Calculated properties

2H-NbS$_{2}$ (P6$_{3}$/mmc)
functional: r2SCAN+D3(BJ)
density: 4.437 g/cc
average distance from each atom to its closest neighbor: 2.472 angstrom
cell parameter a: 3.334 angstrom
cell length c: 12.21 angstrom
mean distance between the sulfur site and the 3 closest atoms: 2.472 angstrom
experiment: density = 4.41 g/cm³ (hexagonal), a = 3.33, c = 11.95 Å (X-ray diffraction)

PrOCl (P4/nmm), +3% biaxial strain in the (001) plane
functional: DFT-LDA
cell parameter a: 4.034 angstrom
cell length c: 6.470 angstrom
density: 6.067 g/cc
average distance from each atom to its closest neighbor: 2.525 angstrom
minimum first-shell coordination distance d$_{min}$ of O: 2.311 angstrom
longest O bond length in the first coordination shell: 2.311 angstrom
experiment: unstrained PrOCl (PbFCl type, P4/nmm): a = 4.051, c = 6.81 Å